Calculated properties

α-yttrium trialuminide / HSE06 / lattice constant a 6.215 Å / lattice constant c 4.695 Å [observed: a = 6.276, c = 4.582 Å (Ni3Sn type, single crystal, X-ray diffraction)]
L12 Pd3Sn (Pm-3m) / HSEsol / volume 15.5 Å³ per atom [observed: volume 15.61 Å³/atom (diffraction)]
wulfenite (PbMoO4) (I41/a) / HSE06+D3 (remark: D3 may have made this false) / bulk modulus 74 GPa [observed: bulk modulus 64 GPa (scheelite, 298 K, isothermal, K' fixed at 4, high-pressure X-ray diffraction)]
calcite (calcium carbonate) / PBE0 / bulk modulus 79 GPa [observed: bulk modulus 73.5 GPa]
thenardite-type cadmium orthosilicate / r2SCAN+D4 / formation energy -2.12 eV per atom
Lu5Sn3 (P63/mcm) / B3LYP / volume 27.2 Å³ per atom
Nd3Ni13B2 (P6/mmm) / revPBE+D3 / volume 12.8 Å³ per atom [observed: volume 13.14 Å³/atom (diffraction)]
Pt2Al3 (P-3m1) / PBEsol / lattice constant c 5.184 Å [observed: a = 4.208, c = 5.172 Å (Ni2Al3 type)]
L12 LaPd3 (Pm-3m) / PBEsol / formation energy -0.79 eV per atom
rock-salt uranium monoxide / PBEsol / net magnetic moment 0.91 μB per atom
Heusler Co2FeGa / r2SCAN / volume 11.4 Å³ per atom [observed: volume 11.80 Å³/atom (diffraction)]
barite-type strontium sulfate / LAK / volume 12.9 Å³ per atom [observed: volume 12.83 Å³/atom (diffraction)]
rock-salt cobalt(II) oxide (Fm-3m) / HSEsol / highest phonon at Γ with LO-TO splitting 584 cm⁻¹ / LO phonon at Γ 584 cm⁻¹ [observed: zone-centre LO phonon 552 cm⁻¹ (rock-salt, 298 K, IR reflectance)]
Y3Ga5O12 garnet, at the r²SCAN equilibrium geometry / B3LYP / calculated least direct gap 5.70 eV [observed: band gap 6.6 eV (garnet, 298 K)]
CdCl2-type nickel iodide / HSEsol / electronic permittivity 5.51
austenitic Ni2MnGa / PBE / lattice constant a 5.804 Å [observed: a = 5.822 Å (L2_1, single crystal)]
BaCoF4 (Cmc21) / BLYP (remark: in its own antiferromagnetic order) / net magnetic moment 0.00 μB per atom
tungsten hexachloride (R-3) / optB88-vdW / lattice constant a 6.075 Å / lattice constant c 16.681 Å [observed: a = 6.088, c = 16.68 Å (α)]
CaZn2 (Imma) / vdW-DF-cx / formation energy -0.31 eV per atom [observed: formation enthalpy -22.5 kcal/mol (298 K)]
double perovskite barium magnesium tungstate, at the r²SCAN equilibrium geometry / an optimally tuned hybrid with spin-orbit coupling / calculated least direct gap 4.96 eV
EuZn2P2 (P-3m1) / LDA / longitudinal speed of sound 4.79 km/s / transverse speed of sound 2.70 km/s / Debye temperature 338 K
hexagonal close-packed technetium / HSE06 / isotropic shear modulus 132 GPa / isotropic Young's modulus 350 GPa / isotropic Poisson's ratio 0.330 / elastic constant C11 552 GPa / elastic constant C12 269 GPa / elastic constant C13 205 GPa [observed: shear modulus 123 GPa (hcp, polycrystal, 298 K), Young's modulus 322 GPa (hcp), Poisson's ratio 0.309 (hcp, polycrystal, 298 K)]
potassium tetracyanozincate (Fd-3m) / r2SCAN+rVV10 / volume 21.7 Å³ per atom [observed: volume 22.41 Å³/atom (diffraction)]
monoclinic Cu2GeS3 (Cc) / optB88-vdW / longitudinal speed of sound 5.16 km/s / transverse speed of sound 2.70 km/s / Debye temperature 334 K [observed: longitudinal speed of sound 5.66 km/s (298 K, ultrasonic), Debye temperature 254 K (300 K)]
KSb (P21/c), after r2SCAN+rVV10 structural relaxation / DD-r2SCANH with spin-orbit coupling / calculated least direct gap 1.50 eV [observed: band gap 0.9 eV]
zinc-blende GaN (F-43m) / BLYP / calculated band gap 1.43 eV [observed: band gap 3.3 eV (cubic)]
NbNi3 (Pmmn) / optB86b-vdW / volume 12.1 Å³ per atom [observed: volume 12.44 Å³/atom (diffraction)]
BaLa2In2Se7 (Pbam) / revTPSS / formation energy -1.54 eV per atom
MgCu2-type LuAl2 / r2SCAN+D4 / lattice constant a 7.680 Å [observed: a = 7.744 Å (powder XRD)]
CeTe3 (Cmcm) / MS2 / longitudinal speed of sound 2.93 km/s / transverse speed of sound 1.72 km/s / Debye temperature 166 K
L12 NbRh3 / SCAN / isotropic shear modulus 167 GPa / isotropic Young's modulus 419 GPa / isotropic Poisson's ratio 0.252 / elastic constant C11 450 GPa / elastic constant C12 198 GPa / elastic constant C13 198 GPa
CsSnI3 (Pnma) / r2SCAN+rVV10 (remark: it relaxed far from the starting structure) / formation energy -1.05 eV per atom